Calculated properties

## Na2SnCl6 in Fm-3m
DFT (PBEsol) results
remark: doubtful
harmonic average of the effective mass of holes over crystal directions: 1.292 mₑ

## cubic WO3 in Pm-3m
DFT (PBE) results
lowest optical phonon frequency at Γ (imaginary shown as negative): -287.9 cm⁻¹

## tetragonal ordered Ta0.5Nb1.5CN in I4/mmm, (001)-plane biaxial strain: -0.5%
DFT (r2SCAN) results
volume per atom: 10.9 Å³/atom

## trigonal ordered Cd0.5Zn0.5Te in P3m1
DFT (PBE) results
remark: without LO-TO splitting
highest-frequency Γ mode without LO–TO splitting: 165 cm⁻¹

## MnPS3 in C2/m
HSE03 results
computed minimum direct band gap: 2.585 eV
largest atomic spin magnetic moment: 4.451 Bohr magnetons
experiment: band gap = 3.0 eV (monoclinic), ordered moment = 4.43 μB (for Mn, by neutron diffraction)

## monoclinic In3Al3P4As2 in Cm, (010)-plane biaxial strain: +1.6%
PET-OMat-S+D3(BJ) (machine-learned potential) results
volume per atom: 24.1 Å³/atom

## tetragonal CrPdCuAs in I4_1/amd
DFT (PBE) results
unit-cell edge length a: 3.690 Å
lattice parameter c: 34.30 Å

## Ta3WC2N2 in Cm, -2.4% biaxial strain in the (100) plane
DFT (PBEsol) results
DOS within ~0.2 eV of E_F: 0.342 states/eV per atom
E(ε) − E(0): 33.22 meV per atom
direction-averaged in-plane stress σ_ip (positive for tension): -21.89 GPa

## hexagonal Al3Ir in P6_3/mmc
DFT-LDA results
volume per atom: 14.1 Å³/atom

## KO4Cl in I41/a
DFT (PBE) results
volume per atom: 16.1 Å³/atom
experiment: KO4Cl (Pnma): volume = 14.80 Å³/atom (120 K, diffraction)

## NbSb2 in C2/m, +1.6% biaxial strain in the (010) plane
DFT (PBEsol) results
E(ε) − E(0): 7.501 meV per atom
direction-averaged in-plane stress σ_ip (positive for tension): 3.365 GPa

## cubic AlAg in Pm-3m
optB88-vdW results
volume per atom: 17.0 Å³/atom
experiment: AlAg (R-3m): volume = 17.18 Å³/atom (diffraction)